Simulation summary

* HfSnO4 (Pm): GW (G0W0@PBE) (remark: doubtful: the cells may differ in a second way, such as a distortion that only some of them made, so their differences needn't come from the stated change) calculated E_g^dir 3.575 eV
* LaHgGa (P63/mmc), on the lattice of LaZnGa: HSE06 calculated energy band gap 0.0 eV
* CuAu-type InGaP2: GW (G0W0@PBEsol) calculated energy band gap 1.6 eV [measured: InGaP2 (phase not stated): band gap 1.83 eV (p-type)]
* Au7In2Ga2 (C2/m, no. 12), under biaxial strain of -1.5% in the (001) plane: GGA-PBEsol atomic volume 19 A^3/atom
* La3CuSiSe7 (P63): GGA-PBEsol directionally averaged hole effective mass (harmonic mean) 0.796 m_e
* rhenium diboride (ReB2) (P63/mmc, no. 194): PET-OMAD-S (machine-learned potential) bulk modulus B 321 GPa [measured: ReB2 (hexagonal ReB2, P63/mmc): bulk modulus 360 GPa (synchrotron powder XRD in diamond anvil cell)]
* TaNiPt (C2/m, no. 12), at a pressure of 4.5 GPa: CHGNet 0.3.0 (machine-learned potential) atomic volume 14 A^3/atom
* Sr3IrC3P2N (Pm, no. 6): r²SCAN (remark: doubtful: the gap is so narrow that the bands may be inverted) directionally averaged hole effective mass (harmonic mean) 0.600 m_e
* Sn2Hg3Se2Te3 (Imm2): PET-OMAD-S (machine-learned potential) atomic volume 27 A^3/atom
* Mg2Y3Al (P-3m1, no. 164): LDA density of states within about 0.2 eV of the Fermi energy 0.978 states/eV per atom
* Ta2V3W (R-3m, no. 166): PET-OMAD-S (machine-learned potential) Voigt–Reuss–Hill shear modulus 62.73 GPa, Young's modulus E in the Hill approximation 170.4 GPa, elastic tensor component C11 273.5 GPa, elastic tensor component C12 162.3 GPa, elastic tensor component C13 158.5 GPa, elastic tensor component C33 294.2 GPa
* CrW2CN2 (I4/mmm): LDA density of states within about 0.2 eV of the Fermi energy 0.613 states/eV per atom
* disodium acetylide (NaC) (Immm, no. 71): G0W0+BSE binding energy E_b of the lowest-energy direct exciton 1.564 eV, E_X (lowest bright state) 5.678 eV, refractive index at 589 nm including excitonic effects 1.682
* LiAgIn2Se4 (Fmm2): r²SCAN ΔE vs. I-4 order 7.401 meV per atom
* MnCo3Pt2Ni2 (P-4m2, no. 115), at a pressure of 16 GPa: r²SCAN a-axis length 3.597 angstrom, c-axis length 7.157 angstrom, ρ 13.26 g/cm3, ⟨d_NN⟩ 2.505 angstrom, minimum distance from Co to its nearest neighbors 2.483 angstrom, distance from Co to its farthest first-shell neighbor 2.593 angstrom
* MoPt2Cd (P4/mmm, no. 123): PET-OMat-S (machine-learned potential) Voigt–Reuss–Hill shear modulus 62.31 GPa, Young's modulus E in the Hill approximation 166.8 GPa, elastic tensor component C11 293.3 GPa, elastic tensor component C12 90.36 GPa, elastic tensor component C13 138.3 GPa, elastic tensor component C33 228.1 GPa
* Ru2Ni3Al3Si2 (Amm2, no. 38): r²SCAN distance from Al to its farthest first-shell neighbor 2.940 angstrom
* W3Mo4 (Fmm2, no. 42): r²SCAN density of states within about 0.2 eV of the Fermi energy 0.520 states/eV per atom
* tristrontium dibismuthide (Sr3Bi2) (R-3c, no. 167): GGA-PBEsol lowest zone-centre optic mode frequency (negative when imaginary) 44.55 1/cm
* SrRhIrGe2 (I-4m2), +1% biaxial strain in the (110) plane: r²SCAN a-axis length 4.209 angstrom, c-axis length 10.95 angstrom, ρ 9.037 g/cm3, ⟨d_NN⟩ 2.627 angstrom, minimum distance from Sr to its nearest neighbors 3.299 angstrom, distance from Sr to its farthest first-shell neighbor 3.454 angstrom
* SnPt2S3Se3 (Cm, no. 8): rev-vdW-DF2 atomic volume 22 A^3/atom
* Zr6RuC (P-1, no. 2): r²SCAN density of states within about 0.2 eV of the Fermi energy 0.630 states/eV per atom
* LaYSbBi (R3m), -2% uniaxial strain along [11-20]: HSE06 atomic volume 33 A^3/atom
* Nb8Pd (Fmmm, no. 69): HSE06 calculated energy band gap 0.0 eV